Calculated properties

PET-OMat-S (machine-learned potential) gives WSi3C4 [P-43m, No. 215] a compression modulus of 200 GPa. PBE gives ordered Al0.75Ga0.25Sb0.5As0.5 [Fmm2, No. 42] a harmonic mean of the directional hole effective masses of 0.130 m₀, a Hill shear modulus of 33.45 GPa, a VRH-averaged elastic modulus E of 83.61 GPa, a highest Γ-point phonon frequency of the simulation cell of 338.1 cm⁻¹, a ΔE_mix vs. P-4m2 Al2SbAs and P-4m2 Ga2SbAs of 2.555 meV atom⁻¹ and a Poisson's ratio from the Hill-averaged bulk and shear moduli of 0.250. LDA (VWN) gives ordered Sn0.5Ge0.5S2 [P2/m, No. 10] a calculated VBM–CBM gap of 0.67 eV. r²SCAN predicts that GeSi2C2Sn [I-4m2] has a cell parameter a of 3.494 Å and a unit-cell edge length c of 15.18 Å. LDA gives the (11-20) surface of AlB3P2As2 [R3m] (6.8 Å film) a calculated lowest direct band-gap energy E_dir of 0.849 eV. PET-OMat-S (machine-learned potential) predicts that In2GaAsSb2 [Imm2, No. 44] has a mean atomic volume of 31.9 A^3/atom. PBE+D3(BJ) predicts that a two-dimensional crystal of AgSbBr4 [P2/m, No. 10] (1 layer) has an E_vac − E_CBM of 4.56 eV. PBE gives Li2CuO2 [Immm, No. 71] a mean atomic volume of 10.3 A^3/atom. In the lab, it shows a volume of 9.62 Å³/atom (diffraction). PBE+D3 predicts that MgSnZn2O4 [P1, No. 1] has a mean atomic volume of 13.6 A^3/atom. PBEsol gives the RuCuAl4 (11-20) surface [R-3m, No. 166] (8.1 Å film) a surface formation energy of 1.52 J m⁻². r²SCAN predicts that a neutral Ti vacancy in LiTi2O4 [I41/amd] (28-atom cell) has a mean radial displacement of the defect's first coordination shell (positive outward) of 0.183 Å and a maximum host-atom displacement of 0.251 Å. LDA gives a two-dimensional crystal of monoclinic InSe [C2/m, No. 12] (1 layer) an E_vac − E_CBM of 3.91 eV. In the lab, InSe (layered, R3m) shows an electron affinity of 4.45 eV (few layers). PBEsol gives a neutral barium-site vacancy (V_{Ba}) in BaAlBO3F2 [P-62c, No. 190] (48-atom cell) a net spin magnetic moment per cell of 2 Bohr magnetons and a largest atomic spin magnetic moment of 0.105 Bohr magnetons. r²SCAN gives the ordered In0.5Ga0.5As (11-20) surface [P3m1, No. 156] (6.2 Å film) an E_vac − E_CBM of 4.34 eV. PBEsol gives ordered Ba0.25Sr0.75SnO3 [Pmm2, No. 25] a ΔH_f of -2.33 eV per atom. PBEsol predicts that the Ge2Sb2Se5 (010) surface [Cm, No. 8] (11.2 Å film) (remark: doubtful: it includes the strain energy of another functional's geometry) has a surface formation energy of 0.19 J m⁻². r²SCAN gives a two-dimensional crystal of SnPtS2Se2 [Pm, No. 6] (3 layers) (remark: doubtful) a VBM depth below vacuum of 6.22 eV. RPBE predicts that the K2PtH4 (100) surface [I4/mmm, No. 139] (14.2 Å film) (remark: doubtful: it includes the strain energy of another functional's geometry) has a surface formation energy of 0.20 J m⁻². LDA predicts that ordered MoS0.75Se1.25 [Pm, No. 6] (remark: doubtful) has an electron effective mass m* of 0.55 m₀. r2SCAN+D3(BJ) predicts that a neutral interstitial oxygen atom (O_{i}) in TaNbCN [Pmm2, No. 25] (32-atom cell, from the pure elements) (remark: doubtful: it includes the strain energy of another functional's geometry) has a formation energy of -0.54 eV. HSE06 predicts that ordered CdTe0.5Se0.5 [P-4m2, No. 115] (remark: doubtful: it includes the strain energy of another functional's geometry) has a ΔE_mix vs. F-43m CdTe and F-43m CdSe of 15.14 meV atom⁻¹. PBE0@PBE predicts that a thin film exposing the (0001) face of SiO2 (about 9 Å thick, with Se for the outermost O) has a calculated VBM–CBM gap of 4.30 eV. PBEsol gives a neutral native selenium interstitial (Se_{i}) in BaCu2Se2 [I4/mmm, No. 139] (25-atom cell) a maximum host-atom displacement of 1.578 Å. PBEsol predicts that phosphorus-site arsenic (As_{P}) in InPS4 [C2, No. 5] (under +0.75% of biaxial strain in the (100) plane, 1 in 5) has a cell parameter a of 8.030 Å, a lattice parameter b of 9.020 Å, a unit-cell edge length c of 5.661 Å, a mean distance between the dopant and its 4 nearest neighbours of 2.185 Å and a relative change in volume per atom of 0.560 %.